Ta₂W₂HfC₅ (#5), at a pressure of 8 GPa by GGA-PBEsol → atomic volume 10.9 A^3/atom
TaNb₂N₃ (#187) by PET-OMat-S (machine-learned potential) → atomic volume 11.1 A^3/atom
Li₂Zn (#191) by r2SCAN meta-GGA → atomic volume 15.2 A^3/atom
MgZnO₂ (#156), (0001)-plane biaxial strain: +1.5% by rigid-ion Morse (force field) → atomic volume 11.9 A^3/atom
Ti₅Nb (#25) by PET-OMAD-S (machine-learned potential) → atomic volume 16.7 A^3/atom
Ba₂HfO₄ (#139) by GGA-PBEsol → atomic volume 16.5 A^3/atom
Cu₃PS₄ (copper thiophosphate) (#6), (001)-plane biaxial strain: +0.8% by GGA-PBEsol → atomic volume 17.1 A^3/atom [measured: unstrained Cu3PS4 (Pmn21): volume 17.52 Å³/atom (diffraction)]
SrCePdO₄ (#107) by GGA-PBE → atomic volume 14.6 A^3/atom